DFT results

MACE-MPA-0 (machine-learned potential) run on InAl3P2Sb2 [C2, monoclinic] finished: volume = 26.0 Å³/atom
HSE run on AgZnAlS3 [Cm, monoclinic] finished: density = 3.918 g/cm³, mean distance to the nearest neighbour = 2.307 Å, lattice constant a = 12.96 Å, lattice constant b = 3.804 Å, lattice constant c = 5.667 Å, β of the conventional cell = 115.9 °
LDA run on CaMg2Sb2 [P-3m1, trigonal], under an applied pressure of 6 GPa finished: calculated band gap = 0.44 eV
r²SCAN run on ordered Ga0.25Al0.75N [Amm2, orthorhombic], -1% [100] uniaxial strain finished: energy relative to the unstrained cell = 1.191 meV/atom, uniaxial stress, positive in tension = -3.420 GPa
r²SCAN run on NbBiO5 [P4/n, tetragonal] finished: hole mass (harmonic mean over directions) = 2.880 m_e
GGA-PBEsol run on HfRuPdGa [I-4m2, tetragonal] finished: energy of formation = -0.67 eV/atom
HSE run on Pt3AuInSn [P3m1, trigonal] finished: calculated band gap = 0.00 eV
evGW0@r2SCAN run on Be2ZnCdSe4 [I-4, tetragonal] finished: calculated band gap = 3.70 eV
GGA-PBEsol run on Nb3GaC2 [P63/mmc, hexagonal] finished: volume = 13.1 Å³/atom
HSE06+D3(BJ) run on 2H-TaSe2 [P63/mmc], +3.38% shear strain between [1-100] and [0001] finished: calculated band gap = 0.00 eV; vs measured: unstrained TaSe2 (P63/mmc): band gap = 0 eV (a metal, no gap)
GGA-PBEsol run on ScVO4 [P2/c] finished: hole mass (harmonic mean over directions) = 1.332 m_e, shear modulus (Hill average) = 60.59 GPa, Young's modulus (Hill average) = 161.9 GPa, Poisson's ratio (Hill average) = 0.336, longitudinal speed of sound in a polycrystal = 7.468 km/s
LDA run on SnTiSe2Te2 [P3m1, trigonal] finished: calculated band gap = 0.00 eV
rigid-ion Morse (force field) run on Mg3ZnGe2O8 [Cm, monoclinic] finished: volume = 9.6 Å³/atom
GGA-PBEsol run on Ta2Ti2Ir3Rh [Fmmm, orthorhombic] finished: energy of formation = -0.66 eV/atom
GGA-PBEsol run on emplectite (CuBiS2), -2.4% [001] uniaxial strain finished: calculated band gap = 0.36 eV; vs measured: unstrained CuBiS2 (Pnma): band gap = 1.65 eV (approximate value)
r²SCAN run on CsZnSb [R3m, rhombohedral] finished: energy of formation = -0.45 eV/atom